Calculated properties

Cs6GaSb3 (cesium gallium antimonide) (P6_3/mmc)
functional: HSE06+D3
net moment: 0.00 μB/atom

K6MgBr8 (Fm-3m)
functional: DFT (r2SCAN)
density: 2.70 g/cm³
energy above competing phases: 11 meV/atom
cohesive energy: 3.09 eV/atom

Mg-Ru-Ir compound MgRu2Ir3 (Pmn2_1)
functional: DFT (r2SCAN)
energy of formation: -0.16 eV/atom

Hf-Ta-Pt compound Hf2TaPt6 (Cmcm)
functional: r²SCAN, with independent particles
film's extinction coefficient k at 365 nm: 2.61
film's refractive index n at 365 nm: 4.17

LiSiAsO5 (P321)
functional: DFT (r2SCAN)
bulk modulus: 136 GPa

L12 ZrPt3
functional: r²SCAN+rVV10
net moment: 0.00 μB/atom

Tl3TaS2 (thallium tantalum sulfide) (R3m), (0001) slab
functional: r²SCAN+rVV10
surface energy: 0.37 J/m2

Cu2Se (dicopper selenide) (P-1)
functional: r²SCAN+rVV10
volume: 16.2 Å³/atom
experiment: Cu2Se (F-43m): volume = 16.60 Å³/atom (diffraction)

NaThAgAs2 (sodium thorium silver arsenide) (P-3m1)
functional: HSEsol
remark: without LO-TO splitting
top optical phonon: 206 cm-1

Ca-Mg-Sn-Bi compound CaMg4SnBi2 (R-3m), temperature: 900, bands: hse06, carriers: electrons, doping: 19
functional: phonons at Γ and the response to a field (r²SCAN)
static permittivity, as AMSET was given it: 18.8
polar phonon's effective energy: 25 meV

MgBr2·6H2O (C2/m), (11-1) surface
functional: r²SCAN+rVV10
remark: perhaps lowered by a distortion
surface energy: 0.24 J/m2

Re4Os4Ge13 (rhenium osmium germanide) (C2/c)
functional: DFT (r2SCAN)
energy of formation: 0.04 eV/atom

ordered Bi2Te2.5S0.5 (R-3m), (0001) slab
functional: r²SCAN+rVV10
surface energy: 0.15 J/m2

CaCuTiNbO6 (R3)
functional: hybrid DFT (HSE06)
electronic permittivity: 5.23
lowest optical vibration at Γ: 73 cm⁻¹
highest vibration at Γ, with the longitudinal shift: 880 cm⁻¹

Sc-Ru-Al compound Sc4Ru3Al (Im-3m), (100) slab
functional: DFT (r2SCAN)
surface energy: 1.73 J/m2

CuCo3O6 (copper cobalt oxide) (C2/m), (100) slab
functional: DFT (r2SCAN)
work function: 5.98 eV

BiScO3 (bismuth scandium oxide) (R3c)
functional: Boltzmann equation in r²SCAN
share of the lattice thermal conductivity that is tunnelling between modes at 300 K by the Boltzmann equation in r2SCAN: 14.92 %
ratio of the best direction's lattice thermal conductivity to the worst's at 300 K by the Boltzmann equation in r2SCAN: 1.07
lattice thermal conductivity in r2SCAN at 300 K in the worst direction: 3.30 W/(m K)
mean width of the phonons, as a share of their frequency, at 300 K by the Boltzmann equation in r2SCAN: 4.48 %
mean lattice thermal conductivity at 300 K by the Boltzmann equation in r2SCAN: 3.36 W/(m K)

Sc-Ni-Ru compound Sc2NiRu (Fm-3m)
functional: revTPSS
computed band gap: 0.00 eV

Hf4Zr6Rh9AuSn2Bi8 (P-4), temperature: 900, bands: hse06, carriers: electrons, doping: 19
functional: r²SCAN's bands fitted to HSE06's (with spin-orbit coupling)
band gap of the bands used, in HSE06 with spin-orbit coupling: 1.15 eV

CrTiVO6 (chromium titanium vanadium oxide) (Pc)
functional: r²SCAN+U
shear modulus: 82 GPa
Young's modulus: 213 GPa

ZnAlSbTe (R3m), (01-18) slab
functional: r²SCAN+rVV10
surface energy: 0.61 J/m2

Fe7Ru2Si9 (iron ruthenium silicide) (P-3m1), spin-orbit: if heavy
functional: DFT (r2SCAN)
logarithmic mean energy of the phonons that couple in r2SCAN, with any correction for spin-orbit coupling: 19.1 meV
product of λ and the phonons' mean square energy: 67 meV²

CaScB4 (calcium scandium boride) (P6/mmm)
functional: DFT (r2SCAN)
bulk modulus: 157 GPa

Sr2FeCrAsO3 (P4/nmm)
functional: DFT (r2SCAN)
net moment: 0.00 μB/atom

Gd2Ni2O7 (gadolinium nickel oxide) (Fd-3m), gap: HSE06, wavelength: 589, thickness: 500
functional: r²SCAN with independent particles and HSE06's gap
absorption coefficient at 589 nm: 16.06 per μm
limiting solar efficiency of a film 500 nm thick: 27.4 %
electronic permittivity by independent particles: 9.58

K6NaGeVO8 (P-1)
functional: DFT (r2SCAN)
lattice thermal conductivity along a at 300 K by the Boltzmann equation in r2SCAN: 0.71 W/(m K)
lattice thermal conductivity along b at 300 K by the Boltzmann equation in r2SCAN: 0.78 W/(m K)
lattice thermal conductivity along c at 300 K by the Boltzmann equation in r2SCAN: 0.86 W/(m K)
free path beyond which half of the heat is carried at 300 K by the Boltzmann equation in r2SCAN: 6.1 nm
mean lattice thermal conductivity with one isotope of each element at 300 K by the Boltzmann equation in r2SCAN: 0.78 W/(m K)
share of the heat-carrying phonons' scattering that is by four-phonon collisions at 300 K by the Boltzmann equation in r2SCAN: 22.0 %

Ba3CaAlVO8 (Pc), temperature: 300
functional: Boltzmann equation in PET-MAD, on a structure that the potential relaxed and DFT didn't
mean lattice thermal conductivity at 300 K by the Boltzmann equation in a learned potential: 1.04 W/(m K)
lattice thermal conductivity in its best direction at 300 K by the Boltzmann equation in a learned potential: 1.19 W/(m K)
lattice thermal conductivity in its worst direction at 300 K by the Boltzmann equation in a learned potential: 0.93 W/(m K)
ratio of the best direction's lattice thermal conductivity to the worst's at 300 K by the Boltzmann equation in a learned potential: 1.28
mean lattice thermal conductivity with one isotope of each element at 300 K by the Boltzmann equation in a learned potential: 1.05 W/(m K)
mean width of the phonons, as a share of their frequency, at 300 K by the Boltzmann equation in a learned potential: 4.48 %

Hf2ZrO3N2 (Cmcm)
functional: DFT (r2SCAN)
computed band gap: 3.58 eV

Ta3W2B (tantalum tungsten boride) (Cmcm), (010) slab
functional: DFT (r2SCAN)
surface energy: 3.02 J/m2

PdPtS2 (palladium platinum sulfide) (Pmmm), (100) slab
functional: DFT (r2SCAN)
surface energy: 0.82 J/m2

AlSi2P (R3m)
functional: r²SCAN+rVV10
density: 2.33 g/cm³
energy above competing phases: 50 meV/atom
cohesive energy: 4.55 eV/atom

MgSiF6 (magnesium fluosilicate) (R-3)
functional: DD-r²SCANH
excess of the least direct gap over the band gap by DD-r2SCANH: 0.00 eV